Computed values

compound & symmetry & case & method & result & lab value \\
\hline
B2 MgAg & Pm$\bar{3}$m, no. 221 & -1.5% (111) biaxial strain & GGA-PBEsol & density of states within about 0.2 eV of the Fermi level 0.282 states/eV per atom; mean Fermi velocity 12.90 10⁵ m/s; energy relative to the unstrained cell 4.609 meV/atom; mean in-plane stress, positive in tension -2.761 GPa & - \\
Ce-Ir compound CeIr$_5$ & P6/mmm, no. 191 & external pressure of 20 GPa & r²SCAN & volume 16 Å³/atom & CeIr5 (P6/mmm) at ambient pressure: volume 17.43 Å³/atom (diffraction) \\